DFT results

PBE gives hexagonal HfB2 a V/N of 10.0 Å³ per atom. Experimentally, it has a volume of 9.90 Å³/atom (diffraction). r²SCAN+U predicts that NaMgMoF6 (P-31c) has a V/N of 12.2 Å³ per atom. r2SCAN predicts that Cd2Co3O8 (R-3m) has a V/N of 10.9 Å³ per atom. r²SCAN+rVV10 predicts that Zn(OH)2 (P212121) has a V/N of 10.3 Å³ per atom. Experimentally, it has a volume of 10.72 Å³/atom (298 K, diffraction). r2SCAN predicts that CoSbSe (P213) (spin-paired calculation) has a V/N of 18.1 Å³ per atom. PBE predicts that KSbCl6 (R-3) has a V/N of 33.1 Å³ per atom. r2SCAN gives NiPb2Bi4 (I4/mmm) a V/N of 33.9 Å³ per atom. HSE06 predicts that NaAlH4 (P21/c) has a V/N of 10.1 Å³ per atom. As measured, NaAlH4 (I41/a) has a volume of 11.92 Å³/atom (diffraction). r2SCAN predicts that LaBiMn2O6 (C2) has a V/N of 12.1 Å³ per atom. r²SCAN+rVV10 gives Gd2Mn2I (P-6m2) a V/N of 25.0 Å³ per atom. r2SCAN predicts that FeNiAs2 (Pmc21) (no spin) has a V/N of 13.4 Å³ per atom. r2SCAN gives tetragonal CsO2 (I4/mmm) a V/N of 23.1 Å³ per atom. Measurements on CsO2 (I4/mmm) find a volume of 24.55 Å³/atom (diffraction). r²SCAN+rVV10 predicts that RbMnFeS3 (C2/c) has a V/N of 23.9 Å³ per atom. HSEsol gives NaZnSb (P63/mmc) a V/N of 25.4 Å³ per atom. Measurements on NaZnSb (P4/nmm) find a volume of 24.61 Å³/atom (diffraction). r²SCAN+U gives BeMnCl4 (I-4) a V/N of 25.0 Å³ per atom. r2SCAN predicts that CaNiSi2O6 (C2/c) has a V/N of 10.9 Å³ per atom. When it is measured, the volume is 10.89 Å³/atom (diffraction). r²SCAN+rVV10 predicts that Hf3Pt3Sb4 (I-43d) has a V/N of 20.6 Å³ per atom. r²SCAN+rVV10 predicts that PbSn2IF5 (Cm) has a V/N of 19.4 Å³ per atom. HSE06 predicts that LiCaAlF6 (P312) has a V/N of 11.7 Å³ per atom. Experimentally, LiCaAlF6 (P-31c) has a volume of 11.63 Å³/atom (diffraction). PBE gives TmTa3O6 (P-62m) a V/N of 12.7 Å³ per atom. r²SCAN+rVV10 predicts that BiBO3 (Ama2) has a V/N of 13.7 Å³ per atom. As measured, BiBO3 (P21/c) has a volume of 13.07 Å³/atom (diffraction). r2SCAN gives Li7RuO6 (R3) a V/N of 8.9 Å³ per atom. PBE predicts that Mg3W2B10 (Cmmm) has a V/N of 9.0 Å³ per atom. rev-vdW-DF2 gives antiperovskite K3AuO a V/N of 28.5 Å³ per atom. In the lab, it shows a volume of 28.78 Å³/atom (diffraction).